DFT results

r2SCAN+rVV10 run on BeAs2 [I4_122, tetragonal] finished: volume per atom = 17.9 Å³ per atom
r2SCAN run on YPt3P [P4mm] finished: volume per atom = 17.4 Å³ per atom
r2SCAN+rVV10 run on MgBeSbN3 [P21] finished: volume per atom = 11.4 Å³ per atom
PBEsol run on ordered Ba0.5Sr1.5Pt [R3m, rhombohedral] finished: volume per atom = 38.1 Å³ per atom
r2SCAN run on Lu2IrH2 [I4/mmm, tetragonal] finished: volume per atom = 13.6 Å³ per atom
r2SCAN run on Tm2AgIn [P4/mmm] finished: volume per atom = 23.9 Å³ per atom
r2SCAN+rVV10 run on LaPt2Al3 [P6/mmm, hexagonal] finished: volume per atom = 18.4 Å³ per atom
r2SCAN+rVV10 run on Ni3GaTe2 [P6_3/mmc, hexagonal] finished: volume per atom = 18.1 Å³ per atom
r2SCAN+rVV10 run on Ti2CSb2 [R-3m, rhombohedral] finished: volume per atom = 18.7 Å³ per atom
r2SCAN+rVV10 run on SrLuCuTe3 [Cmcm, orthorhombic] finished: volume per atom = 28.6 Å³ per atom
r2SCAN run on LiAlS2 [R-3m, rhombohedral] finished: volume per atom = 15.9 Å³ per atom
r2SCAN run on Sc2Ni4CdPb [P4/mmm] finished: volume per atom = 15.3 Å³ per atom
r2SCAN run on HfTi2N3 [P-3m1, trigonal] finished: volume per atom = 10.2 Å³ per atom
r2SCAN run on Pb3TiO6 [R3, rhombohedral] finished: volume per atom = 16.9 Å³ per atom
PBEsol run on Th2SbTe [R-3m] finished: volume per atom = 30.8 Å³ per atom
r2SCAN run on LaAuSb [P6_3/mmc, hexagonal] finished: volume per atom = 27.1 Å³ per atom; vs lab value: volume = 26.13 Å³/atom (295 K, diffraction)
r2SCAN run on Cs2SrGeO4 [Pmn2_1, orthorhombic] finished: volume per atom = 22.3 Å³ per atom
r2SCAN run on CaPbO2 [P4/nmm, tetragonal] finished: volume per atom = 16.5 Å³ per atom
r2SCAN run on KAsP2O8 [P-3] finished: volume per atom = 13.0 Å³ per atom
r2SCAN run on Ti2ZnN [P6_3/mmc, hexagonal] finished: volume per atom = 13.1 Å³ per atom
r2SCAN run on BiF [P-3m1, trigonal] finished: volume per atom = 22.1 Å³ per atom
r2SCAN+rVV10 run on GeCl2 [Pnma] finished: volume per atom = 28.6 Å³ per atom
PBEsol run on CaY2Te3 [Immm, orthorhombic] finished: volume per atom = 28.8 Å³ per atom
rev-vdW-DF2 run on KNaCd2P2 [Pmma] finished: volume per atom = 25.3 Å³ per atom
rev-vdW-DF2 run on K4H3(OH) [R3m] finished: volume per atom = 19.9 Å³ per atom
r2SCAN run on NaY3SiS7 [P6_3, hexagonal] finished: volume per atom = 20.5 Å³ per atom; vs lab value: volume = 19.64 Å³/atom (diffraction)
r2SCAN run on Cs3H(SH)2 [Amm2, orthorhombic] finished: volume per atom = 27.5 Å³ per atom
r2SCAN+rVV10 run on ScIn2Cl4F [P4/mmm, tetragonal] finished: volume per atom = 26.9 Å³ per atom
r2SCAN run on TaH2 [Pnma] finished: volume per atom = 7.6 Å³ per atom
r2SCAN+rVV10 run on Mg2TeI2 [R-3m, rhombohedral] finished: volume per atom = 31.0 Å³ per atom
PBE run on Sr2GaPb [Amm2] finished: volume per atom = 34.6 Å³ per atom
r2SCAN run on GeSi2C3 [Cmc21] finished: volume per atom = 10.8 Å³ per atom